Calculated properties

At the PBE level, Si3CGe2 (space group Imm2, #44) (uniaxially strained by -1% along [010]) shows a volume of 17.3 Å³ per atom.
Experimentally, SnZnCu2Se4 (I-42m) has a volume of 22.93 Å³/atom (diffraction). According to SevenNet-0 (machine-learned potential), kesterite SnZnCu2Se4 (space group I-4, #82) has a volume of 23.9 Å³ per atom.
According to SevenNet-0+D3(BJ) (machine-learned potential), Sb2STe2 (space group R3m) (+2.25% biaxial strain in the (0001) plane) has a volume of 29.1 Å³ per atom.
At the PBEsol level, Al4GaInP6 (space group C222, #21) (uniaxially strained by -0.75% along [010]) shows a volume of 21.1 Å³ per atom.
According to GFN1-xTB (tight binding), HfW3S8 (space group P-6m2, #187) (-3% isotropic strain within the (0001) plane) has a volume of 17.2 Å³ per atom.
According to PBE, Zr2NbN3 (space group I4/mmm) (+1% uniaxial strain along [001]) has a volume of 11.8 Å³ per atom.
As measured, MnS (F-43m) has a volume of 21.95 Å³/atom (diffraction). According to PBEsol, MnS (space group P63/mmc, #194) has a volume of 13.4 Å³ per atom.
At the MACE-MPA-0 (machine-learned potential) level, BaCoSO (space group Cmcm) shows a volume of 19.9 Å³ per atom.
At the rVV10 level, GeBi3SbS7 (space group P3m1, #156) shows a volume of 25.5 Å³ per atom.
At the rSCAN level, ordered AlW0.5Mo0.5 (space group C2/m, #12) shows a volume of 15.1 Å³ per atom.
At the MACE-MPA-0 (machine-learned potential) level, CoIrSi4 (space group R-3m, #166) shows a volume of 14.3 Å³ per atom.
According to GFN1-xTB (tight binding), CoPtNi2Si4 (space group Pm) (+0.8% uniaxial strain along [100]) (remark: doubtful: it relaxed to a cell whose proportions differ from the given one's by over 8%) has a volume of 14.0 Å³ per atom.
At the PET-OMAD-S (machine-learned potential) level, AlCuAg2 (space group P-6m2, #187) (pressure: 4 GPa) shows a volume of 14.6 Å³ per atom.
At the PET-MAD-S 1.6+D3(BJ) (machine-learned potential) level, Ba2ZrTiO6 (space group Amm2) (+2% biaxial strain in the (100) plane) shows a volume of 14.3 Å³ per atom.
When SnO2 (P42/mnm) is measured, the volume is 11.92 Å³/atom (diffraction). According to PBE+D3, SnO2 (space group P3121, #152) has a volume of 17.0 Å³ per atom.
According to r2SCAN+D3(BJ), Ga4As3P (space group Cm) (-3% biaxial strain in the (001) plane) has a volume of 21.1 Å³ per atom.
At the LDA level, ReVS4 (space group P-6m2, #187) shows a volume of 15.7 Å³ per atom.
Experiment gives Li (Im-3m) a volume of 21.05 Å³/atom (20 K, diffraction). At the PET-MAD-S 1.6 (machine-learned potential) level, Li (space group Im-3m) shows a volume of 21.4 Å³ per atom.
At the Stillinger-Weber (force field) level, ordered CdSe0.25Te0.75 (space group Cm, #8) (-1.2% isotropic strain within the (100) plane) shows a volume of 31.8 Å³ per atom.
At the PET-OMat-S (machine-learned potential) level, FeMgO3 (space group R-3, #148) (uniaxially strained by -1% along [0001]) shows a volume of 10.4 Å³ per atom.
According to PBE+D3(BJ), AlBN2 (space group P3m1) has a volume of 12.1 Å³ per atom.
At the PBE level, SnPdAg2 (space group Pm, #6) shows a volume of 18.3 Å³ per atom.
According to rev-vdW-DF2, GeBi4Te7 (space group P-3m1, #164) has a volume of 33.3 Å³ per atom.
Experimentally, unstrained Mo2N (I41/amd) has a volume of 11.76 Å³/atom (diffraction). According to PBEsol, β-Mo2N (-1.5% isotropic strain within the (001) plane) has a volume of 11.6 Å³ per atom.
At the SevenNet-0 (machine-learned potential) level, Li8ZrO6 (space group R-3) shows a volume of 9.2 Å³ per atom.
According to PBEsol, TlGeI3 (space group R3m, #160) (uniaxially strained by -0.8% along [0001]) has a volume of 39.4 Å³ per atom.
According to LDA, Co3Ti3GeSi2 (space group P-6, #174) (uniaxially strained by -2.4% along [1-100]) has a volume of 12.3 Å³ per atom.
At the PW91 level, AlGaS3 (space group Cm, #8) shows a volume of 19.6 Å³ per atom.
According to rSCAN, ordered AlP0.75As0.25 (space group Amm2, #38) (uniaxially strained by +2.4% along [010]) has a volume of 21.3 Å³ per atom.
At the MACE-MPA-0 (machine-learned potential) level, SnTeO4 (space group Pnma, #62) shows a volume of 19.7 Å³ per atom.
At the LDA level, ordered NiGe0.25Si0.75 (space group R3, #146) shows a volume of 11.2 Å³ per atom.
At the PBEsol level, MnCdTe2 (space group P3m1, #156) (remark: not the ground state) shows a volume of 32.3 Å³ per atom.